First-principles data

DFT-HSE06 gives La3SbO3 in C2/m a V/N of 22.1 Å3/atom. Measurements on it find a volume of 22.02 Å³/atom (293 K, diffraction).
DFT-r2SCAN predicts that Sm₂RuGa₃ in P6₃/mmc has a V/N of 19.2 Å3/atom.